O₇Pt₂Sm₂ pyrochlore, temperature: 300 by Boltzmann equation in r²SCAN => average lattice thermal conductivity at room temperature (r2SCAN) 16.3 W m⁻¹ K⁻¹, lowest directional κL at room temperature (r2SCAN, phonon BTE) 16.31 W m⁻¹ K⁻¹, r2SCAN Boltzmann-transport lattice thermal conductivity anisotropy (highest/lowest direction) at room temperature 1.00, average phonon linewidth-to-frequency ratio at room temperature from the Boltzmann transport equation with r2SCAN 1.40 %, fractional contribution of intermode tunnelling to κph at room temperature from the phonon Boltzmann equation in r2SCAN 2.00 %
Ge₅Si₄Sn (I4̄), temperature: 300 by Boltzmann equation in r²SCAN => average lattice thermal conductivity at room temperature (r2SCAN) 39.1 W m⁻¹ K⁻¹, lowest directional κL at room temperature (r2SCAN, phonon BTE) 38.89 W m⁻¹ K⁻¹, r2SCAN Boltzmann-transport lattice thermal conductivity anisotropy (highest/lowest direction) at room temperature 1.01, average phonon linewidth-to-frequency ratio at room temperature from the Boltzmann transport equation with r2SCAN 0.26 %, fractional contribution of intermode tunnelling to κph at room temperature from the phonon Boltzmann equation in r2SCAN 0.26 %
MgS₂ (Pa3̄), temperature: 300 by Boltzmann equation in r²SCAN => average lattice thermal conductivity at room temperature (r2SCAN) 11.4 W m⁻¹ K⁻¹, lowest directional κL at room temperature (r2SCAN, phonon BTE) 11.44 W m⁻¹ K⁻¹, r2SCAN Boltzmann-transport lattice thermal conductivity anisotropy (highest/lowest direction) at room temperature 1.00, average phonon linewidth-to-frequency ratio at room temperature from the Boltzmann transport equation with r2SCAN 1.07 %, fractional contribution of intermode tunnelling to κph at room temperature from the phonon Boltzmann equation in r2SCAN 2.79 %
AlGeTc (P4/mmm), temperature: 300 by Boltzmann equation in r²SCAN (remark: without scattering by electrons; metallic, and in good metals electrons carry most of the heat; the lattice part leaves out scattering by electrons, so may be too high) => average lattice thermal conductivity at room temperature (r2SCAN) 12.8 W m⁻¹ K⁻¹, lowest directional κL at room temperature (r2SCAN, phonon BTE) 9.41 W m⁻¹ K⁻¹, r2SCAN Boltzmann-transport lattice thermal conductivity anisotropy (highest/lowest direction) at room temperature 1.54
B₂S₃ (Imm2), temperature: 300 by Boltzmann equation in r²SCAN => average lattice thermal conductivity at room temperature (r2SCAN) 52.5 W m⁻¹ K⁻¹, lowest directional κL at room temperature (r2SCAN, phonon BTE) 39.08 W m⁻¹ K⁻¹, r2SCAN Boltzmann-transport lattice thermal conductivity anisotropy (highest/lowest direction) at room temperature 1.91, average phonon linewidth-to-frequency ratio at room temperature from the Boltzmann transport equation with r2SCAN 0.50 %, fractional contribution of intermode tunnelling to κph at room temperature from the phonon Boltzmann equation in r2SCAN 0.28 %
AcAlO₃ (Pm3̄m), temperature: 300 by Boltzmann equation in r²SCAN => average lattice thermal conductivity at room temperature (r2SCAN) 15.8 W m⁻¹ K⁻¹, lowest directional κL at room temperature (r2SCAN, phonon BTE) 15.78 W m⁻¹ K⁻¹, r2SCAN Boltzmann-transport lattice thermal conductivity anisotropy (highest/lowest direction) at room temperature 1.00, average phonon linewidth-to-frequency ratio at room temperature from the Boltzmann transport equation with r2SCAN 1.50 %, fractional contribution of intermode tunnelling to κph at room temperature from the phonon Boltzmann equation in r2SCAN 3.00 %
Cs₂I₄Nd₂O₆SeTe (P2₁/m), temperature: 300 by Boltzmann equation in r²SCAN => average lattice thermal conductivity at room temperature (r2SCAN) 0.38 W m⁻¹ K⁻¹, lowest directional κL at room temperature (r2SCAN, phonon BTE) 0.23 W m⁻¹ K⁻¹, r2SCAN Boltzmann-transport lattice thermal conductivity anisotropy (highest/lowest direction) at room temperature 1.95, average phonon linewidth-to-frequency ratio at room temperature from the Boltzmann transport equation with r2SCAN 6.80 %, fractional contribution of intermode tunnelling to κph at room temperature from the phonon Boltzmann equation in r2SCAN 40.00 %
zinc-blende CRu, temperature: 300 by Boltzmann equation in r²SCAN => average lattice thermal conductivity at room temperature (r2SCAN) 133.1 W m⁻¹ K⁻¹, lowest directional κL at room temperature (r2SCAN, phonon BTE) 133.06 W m⁻¹ K⁻¹, r2SCAN Boltzmann-transport lattice thermal conductivity anisotropy (highest/lowest direction) at room temperature 1.00, average phonon linewidth-to-frequency ratio at room temperature from the Boltzmann transport equation with r2SCAN 0.30 %, fractional contribution of intermode tunnelling to κph at room temperature from the phonon Boltzmann equation in r2SCAN 0.00 %
CdIn₂P₄Sn (I4̄2m), temperature: 300 by Boltzmann equation in r²SCAN => average lattice thermal conductivity at room temperature (r2SCAN) 27.3 W m⁻¹ K⁻¹, lowest directional κL at room temperature (r2SCAN, phonon BTE) 27.27 W m⁻¹ K⁻¹, r2SCAN Boltzmann-transport lattice thermal conductivity anisotropy (highest/lowest direction) at room temperature 1.01, average phonon linewidth-to-frequency ratio at room temperature from the Boltzmann transport equation with r2SCAN 0.37 %, fractional contribution of intermode tunnelling to κph at room temperature from the phonon Boltzmann equation in r2SCAN 0.34 %
CsIO₃ (Pmn2₁), temperature: 300 by Boltzmann equation in r²SCAN => average lattice thermal conductivity at room temperature (r2SCAN) 0.93 W m⁻¹ K⁻¹, lowest directional κL at room temperature (r2SCAN, phonon BTE) 0.84 W m⁻¹ K⁻¹, r2SCAN Boltzmann-transport lattice thermal conductivity anisotropy (highest/lowest direction) at room temperature 1.18, average phonon linewidth-to-frequency ratio at room temperature from the Boltzmann transport equation with r2SCAN 5.70 %, fractional contribution of intermode tunnelling to κph at room temperature from the phonon Boltzmann equation in r2SCAN 15.00 %
zinc-blende OZn, temperature: 300 by Boltzmann equation in r²SCAN => average lattice thermal conductivity at room temperature (r2SCAN) 53.0 W m⁻¹ K⁻¹, lowest directional κL at room temperature (r2SCAN, phonon BTE) 53.00 W m⁻¹ K⁻¹, r2SCAN Boltzmann-transport lattice thermal conductivity anisotropy (highest/lowest direction) at room temperature 1.00, average phonon linewidth-to-frequency ratio at room temperature from the Boltzmann transport equation with r2SCAN 0.72 %, fractional contribution of intermode tunnelling to κph at room temperature from the phonon Boltzmann equation in r2SCAN 0.50 %; vs observed: OZn (P63mc): thermal conductivity 54 W/(m K) (300 K, handbook value)
AlF₆In (R3̄), temperature: 300 by Boltzmann equation in r²SCAN => average lattice thermal conductivity at room temperature (r2SCAN) 6.2 W m⁻¹ K⁻¹, lowest directional κL at room temperature (r2SCAN, phonon BTE) 5.35 W m⁻¹ K⁻¹, r2SCAN Boltzmann-transport lattice thermal conductivity anisotropy (highest/lowest direction) at room temperature 1.45, average phonon linewidth-to-frequency ratio at room temperature from the Boltzmann transport equation with r2SCAN 2.48 %, fractional contribution of intermode tunnelling to κph at room temperature from the phonon Boltzmann equation in r2SCAN 4.97 %